Calculated properties

At the PBE level, the (100) surface of Ru2Sb2TeS in P21 (11.9 Å film) shows a γ_surf of 0.93 J/m^2.
According to vdW-DF-cx, a nanosheet of ordered GeS0.5Se0.5 in P21/m (2L) has an ionisation energy of 4.74 eV. In the lab, GeS0.5Se0.5 (alloy, Pnma) shows an ionisation energy of 5.6 eV (XPS).
At the PBE level, a neutral platinum-on-sulfur antisite defect (site 4 of 4) in SnPtS4 in P3m1 (24-atom cell, μ_i = μ_i(pure element)) (remark: doubtful: it includes the strain energy of another functional's geometry) shows a defect formation energy of 1.49 eV.
According to PBE, the (110) surface of NiPdSi in F-43m (9.8 Å film) has an average distance from each atom to its closest neighbor of 2.361 Å, a distance between the top and bottom atomic planes of the slab of 7.891 Å and a minimum nearest-neighbour distance of 2.321 Å.
According to PBEsol, a neutral vacancy on the gallium sublattice in InGaO3 in R3c (40-atom cell, μ_i = μ_i(pure element)) has a defect formation energy of 9.19 eV.
At the LAK level, zinc blende gallium phosphide(110) (7.7 Å thick) shows an ionisation energy of 5.77 eV. When the (110) surface of GaP (F-43m) is measured, the ionisation energy is 5.98 eV (single crystal, (110) face, 1x1 surface).
According to BLYP, a (110) slab of ferrite (iron) (8.0 Å thick) has a γ_surf of 1.95 J/m^2. As measured, Fe (δ, Im-3m) has a mean surface energy of 1.91 J/m² (at melting point, in argon, zero creep).
According to PBE, tantalum on the zirconium site (site 2 of 2) in ordered Hf0.25Zr0.75O2 in P-4m2 (Ta doping level: 8.33%) (remark: doubtful: the moment doesn't fit the electron count, so bands are partly filled on this k-mesh) has a total spin moment m_s of the cell of 0.776 μB and a maximum site-projected spin moment of 0.524 μB.